Calculated properties

HISS run on YAuS₂ in P2/m finished: calculated band gap = 2.21 eV
HSE06 run on LaLiZn2Al in Imm2, on the lattice of LaPdZn2Al finished: calculated band gap = 0.00 eV
HSE06@PBE run on ordered Hg₀.₂₅Mg₀.₇₅S in P4̄m2 finished: calculated band gap = 2.86 eV
RS-DDH run on LuInP₂O₈ in I4̄m2 finished: calculated band gap = 6.60 eV
HSE06 run on Lu₆In₂O in Fm3̄m finished: calculated band gap = 0.00 eV
HSE06 run on ZrSnO4 in I41md finished: calculated band gap = 4.12 eV
M06-HF run on B₂Al₄AsSb₅ in P3m1, +2.25% shear deformation between [0001] and [11̄00] finished: calculated band gap = 4.76 eV
HSE06 run on Mo₃ZrSe₈ in P3̄m1 finished: calculated band gap = 0.00 eV
HSE06+D3(BJ) run on V2O5 in P-1, -1% uniaxial strain along [100] finished: calculated band gap = 3.54 eV [experimental value: unstrained V2O5 (orthorhombic, Pmmn): optical gap 2.2 eV (single crystal, optical absorption edge)]
DD-RSH-CAM+SOC run on Cs2TeSOF4 in Cm finished: calculated band gap = 5.80 eV
HSE06 run on InCdF₃ in Pm3̄m finished: calculated band gap = 4.15 eV
HSEsol run on 2H-tungsten(IV) selenide, +1% [112̄0] uniaxial strain, lateral dimensions fixed finished: calculated band gap = 1.43 eV [experimental value: unstrained WSe2 (layered bulk crystal, P63/mmc): band gap 1.32 eV (scanning tunnelling spectroscopy)]